monoclinic C₇H₁₃N₃O₃ (P2₁, #4) was studied in r2SCAN + SOC, where its r2SCAN band gap with spin-orbit coupling equals 4.38 eV.

Within r2SCAN + SOC, orthorhombic ScBaAsH₂ (Cmcm, #63) is found to have a r2SCAN band gap with spin-orbit coupling of 0.12 eV.

Within r2SCAN + SOC, monoclinic ZrGe₂O₆ (C2/c, #15) is found to have a r2SCAN band gap with spin-orbit coupling of 4.84 eV.

PdS6Br2 (P-1) was studied in r2SCAN + SOC, where its r2SCAN band gap with spin-orbit coupling equals 1.20 eV.

monoclinic MgZnS₂O₈ (P2₁/c, #14) was studied in r2SCAN + SOC, where its r2SCAN band gap with spin-orbit coupling equals 5.55 eV.

Within r2SCAN + SOC, monoclinic CsKOHI (P2₁/m, #11) is found to have a r2SCAN band gap with spin-orbit coupling of 3.97 eV.

Within r2SCAN + SOC, NaIn2PaSe4 (P2/m) is found to have a r2SCAN band gap with spin-orbit coupling of 0.13 eV.

Within r2SCAN + SOC, triclinic C₄H₄BrCu₃N₆ (P1̄, #2) is found to have a r2SCAN band gap with spin-orbit coupling of 2.28 eV.

Within r2SCAN + SOC, trigonal Rb₂TiP₂O₈ (P3̄, #147) is found to have a r2SCAN band gap with spin-orbit coupling of 3.27 eV.

Within r2SCAN + SOC, monoclinic Na₂Sb₄O₇ (C2/c, #15) is found to have a r2SCAN band gap with spin-orbit coupling of 3.35 eV.

Within r2SCAN + SOC, rhombohedral lead chloroplatinate (PbPtCl₆) (R3̄m, #166) is found to have a r2SCAN band gap with spin-orbit coupling of 1.55 eV.

Experiment gives V2O5 (orthorhombic layered (Pmmn)) an optical gap of 2.38 eV (optical reflectance). Within r2SCAN + SOC, γ′-divanadium pentoxide is found to have a r2SCAN band gap with spin-orbit coupling of 1.97 eV.

Within r2SCAN + SOC, triclinic C₁₃H₁₃N₅O (P1̄, #2) is found to have a r2SCAN band gap with spin-orbit coupling of 3.48 eV.

Within r2SCAN + SOC, cubic francium mercury fluoride FrHgF₃ (Pm3̄m, #221) is found to have a r2SCAN band gap with spin-orbit coupling of 1.06 eV.

monoclinic HgC₄N₂H₄Br₂ (C2/m, #12) was studied in r2SCAN + SOC, where its r2SCAN band gap with spin-orbit coupling equals 2.15 eV.

Within r2SCAN + SOC, monoclinic Ca(N₃)₂·2H₂O (P2₁/c, #14) is found to have a r2SCAN band gap with spin-orbit coupling of 4.67 eV.

monoclinic C₅H₇Cl₃O (P2₁/c, #14) was studied in r2SCAN + SOC, where its r2SCAN band gap with spin-orbit coupling equals 3.93 eV.

Within r2SCAN + SOC, Cs2CuSbBr6 (Fm-3m) is found to have a r2SCAN band gap with spin-orbit coupling of 0.46 eV.

Within r2SCAN + SOC, monoclinic rubidium thallium selenide Rb₂Tl₂Se₃ (C2/m, #12) is found to have a r2SCAN band gap with spin-orbit coupling of 0.47 eV.

K3LaCl6 (P21/c) was studied in r2SCAN + SOC, where its r2SCAN band gap with spin-orbit coupling equals 5.30 eV.

Within r2SCAN + SOC, Ga4B6O15 (R3) is found to have a r2SCAN band gap with spin-orbit coupling of 5.41 eV.

Within r2SCAN + SOC, C4H14Ga2N2Se5 (C2/c) is found to have a r2SCAN band gap with spin-orbit coupling of 1.98 eV.

Within r2SCAN + SOC, tetragonal In₂GeSe (I4̄2d, #122) is found to have a r2SCAN band gap with spin-orbit coupling of 0.15 eV.

Within r2SCAN + SOC, C22H4F10N4O2 (P-1) is found to have a r2SCAN band gap with spin-orbit coupling of 2.42 eV.